Calculated properties

At the r2SCAN meta-GGA level, B₂NP (P-4m2) (at 4 GPa) shows an average volume per atom of 8.6 Å³/atom. According to DFT (PBEsol), CuPt-ordered In₀.₅Al₀.₅P (R3m) (-1% biaxial strain in the (0001) plane) (remark: without LO-TO splitting) has a highest Γ-point phonon frequency of 421 cm⁻¹. At the DFT (PBEsol) level, V₂TaSiC₄ (P3m1) shows an average DOS within approximately ±0.2 eV of the Fermi level of 0.610 states/eV per atom, a G_Hill of 80.22 GPa, an E_VRH of 214.0 GPa, an elastic constant C11 of 346.0 GPa, an elastic constant C12 of 148.8 GPa and an elastic constant C13 of 148.8 GPa. At the HSE06 hybrid DFT level, Cu₂MgSiS₃Se (Cm) shows a softest optical mode frequency at q = 0 (negative if unstable) of 76.65 cm⁻¹. At the PET-OMat-S (machine-learned potential) level, TiWTa₂C₄ (Amm2) shows a compression modulus of 272 GPa. At the r2SCAN+SOC level, InLaSiGe (P3m1) shows an average DOS within approximately ±0.4 eV of the Fermi level of 0.346 states/eV per atom. At the PET-OMat-S (machine-learned potential) level, ordered Cs₀.₅Rb₀.₅KAuP (Pm) shows a compression modulus of 16 GPa. At the DFT (PBEsol) level, Rh3CuAl2 (P4/mmm) shows a ρλ figure of merit for basal-plane transport of 9.508 10⁻¹⁶ Ω m², a ρ_0λ along c of 16.26 10⁻¹⁶ Ω m², a Poisson's ratio ν_H in the Hill approximation of 0.295, a longitudinal wave velocity of the polycrystalline aggregate of 6.176 km/s, a transverse acoustic velocity v_T in polycrystalline form of 3.328 km/s and a θ_D from elastic constants of 471.3 K. At the PET-OMAD-S (machine-learned potential) level, BiAgMgSr (F-43m) shows a softest optical mode frequency at q = 0 (negative if unstable) of 61.79 cm⁻¹. At the HISS level, Au2Al2SeS3 (C2) shows an electron effective mass of 0.29 m0. At the MS1 level, PbBaF₄ (P4/mmm) shows a m_h* (harmonic average over directions) of 2.792 m0. At the SevenNet-0+D3(BJ) (machine-learned potential) level, cubic cesium cadmium chloride (Pm-3m) (+3% biaxial strain in the (001) plane) shows an average volume per atom of 30.6 Å³/atom. Experiment gives unstrained CsCdCl3 (Pm-3m) a volume of 28.12 Å³/atom (diffraction). According to SevenNet-l3i5 (machine-learned potential), RbGeSbBr₆ (P312) (-1% uniaxial strain along [0001]) has an average volume per atom of 39.9 Å³/atom. According to DFT (PBEsol), AgIn2 (Fm-3m) has an average DOS within approximately ±0.2 eV of the Fermi level of 0.357 states/eV per atom, a mean Fermi velocity ⟨v_F⟩ of 12.57 10⁵ m/s, a G_Hill of 17.26 GPa, an E_VRH of 47.10 GPa, an elastic constant C11 of 75.86 GPa and an elastic constant C12 of 48.82 GPa. At the PET-OMat-S (machine-learned potential) level, AlZn₂CaSi (Imm2) shows a ΔE_f of -0.33 eV per atom. According to DFT (PBEsol), Mo₅Zr (P4/mmm) has a computed energy gap of 0.00 eV.